First-principles data

When Sr4Ca11TiO16 (I4/mmm) is calculated with r²SCAN0 (remark: the magnetic order is undecided), the largest local moment is 1.41 μB and the saturation magnetic polarisation Js is 0.00 T.

When ErNb₂Fe₉ (R-3m) is calculated with r²SCAN (remark: 4f moments left out), the largest local moment is 2.67 μB, the saturation magnetic polarisation Js is 1.27 T, the modulus of the electron spin polarization P(EF) is 11 % and the energy of the lowest non-ferromagnetic order relative to the ferromagnetic state is 34 meV per magnetic atom.

We ran r²SCAN on ordered FeGa₀.₂₅Al₀.₇₅ (Pmmm) and found that its largest local moment is 2.51 μB, its saturation magnetic polarisation Js is 0.00 T and its modulus of the electron spin polarization P(EF) is 0.00 %.

We ran r²SCAN+rVV10 on Sr2TcO4 (I4/mmm) and found that its largest local moment is 1.45 μB, its saturation magnetic polarisation Js is 0.00 T and its energy of the lowest non-ferromagnetic order relative to the ferromagnetic state is -332 meV per magnetic atom.

We ran r²SCAN on Tb₂Mg (I4/mmm) (remark: 4f moments left out) and found that its largest local moment is 0.21 μB, its saturation magnetic polarisation Js is 0.11 T and its modulus of the electron spin polarization P(EF) is 15 %.

We ran r²SCAN on skutterudite CeRu₄P₁₂ (remark: the magnetic order is undecided) and found that its largest local moment is 0.69 μB and its saturation magnetic polarisation Js is 0.00 T.

We ran r²SCAN on Mn₄RuSi₃ (P-31m) and found that its largest local moment is 3.37 μB, its saturation magnetic polarisation Js is 1.46 T, its modulus of the electron spin polarization P(EF) is 20 % and its energy of the lowest non-ferromagnetic order relative to the ferromagnetic state is 26 meV per magnetic atom.

We ran r²SCAN on EuTiO3 (Pm-3m) (remark: the magnetic order is undecided) and found that its largest local moment is 6.68 μB, its saturation magnetic polarisation Js is 0.00 T, its modulus of the electron spin polarization P(EF) is 0.00 % and its energy of the lowest non-ferromagnetic order relative to the ferromagnetic state is -4 meV per magnetic atom. In experiments on EuTiO3 (I4/mcm), the saturation moment per atom is 1.386 μB (powder, in a saturating field, 1.3 K, saturation magnetisation above 1.4 T).